Calculated properties

When face-centered cubic rhenium is calculated with rVV10, the direction-averaged Drude plasma frequency is 9.088 eV, the ρ × λ (directional average) is 4.760 10⁻¹⁶ Ω m², the Poisson's ratio νH in the Hill approximation is 0.283, the polycrystalline P-wave velocity is 5.414 km s⁻¹, the transverse sound velocity vt of the polycrystalline aggregate is 2.980 km s⁻¹ and the Debye temperature ΘD from the average sound velocity is 397.3 K. Experiment gives Re (P63/mmc) a transverse speed of sound of 2.89 km/s (ultrasonic) and a Debye temperature of 430 K (compiled low-temperature limit). Experiment gives Re (hcp, P63/mmc) a Poisson's ratio of 0.296 and a longitudinal speed of sound of 5360 m/s (293 K). We ran PBEsol on AgAl in P3m1 (at the lattice parameters of AgIn) and found that its direction-averaged Drude plasma frequency is 7.700 eV, its ωp (basal plane) is 7.871 eV, its c-axis Drude plasma frequency is 7.347 eV, its ρ × λ (directional average) is 9.296 10⁻¹⁶ Ω m², its ρ0λ within the basal plane is 8.747 10⁻¹⁶ Ω m² and its ρ0λ along c is 10.63 10⁻¹⁶ Ω m². We ran PBEsol on C15 LaRh₂ and found that its direction-averaged Drude plasma frequency is 3.596 eV and its ρ × λ (directional average) is 17.65 10⁻¹⁶ Ω m². When rhombohedral antimony in R-3m is calculated with PBE+D4, the direction-averaged Drude plasma frequency is 2.587 eV, the ωp (basal plane) is 2.882 eV, the c-axis Drude plasma frequency is 1.863 eV, the ρ × λ (directional average) is 69.65 10⁻¹⁶ Ω m² and the ρ0λ within the basal plane is 59.16 10⁻¹⁶ Ω m². We ran r2SCAN on Al3N2P in P3m1 (remark: doubtful) and found that its direction-averaged Drude plasma frequency is 1.680 eV, its ωp (basal plane) is 1.808 eV and its ρ0λ along c is 119.9 10⁻¹⁶ Ω m². When B2 ruthenium monosilicide is calculated with PBEsol, the direction-averaged Drude plasma frequency is 5.781 eV and the ρ × λ (directional average) is 16.80 10⁻¹⁶ Ω m². We ran PBE on In in I4/mmm (+4.5% shear strain between [001] and [100]) (remark: doubtful: the k-mesh, or the interpolation on it, may be too coarse) and found that its direction-averaged Drude plasma frequency is 10.10 eV and its ρ × λ (directional average) is 7.481 10⁻¹⁶ Ω m². Measurements on unstrained In (I4/mmm) find a plasma energy of 10.9 eV (unrestricted Drude plus two-Lorentz fit). When fcc lanthanum is calculated with PBE, the direction-averaged Drude plasma frequency is 5.219 eV and the ρ × λ (directional average) is 8.325 10⁻¹⁶ Ω m².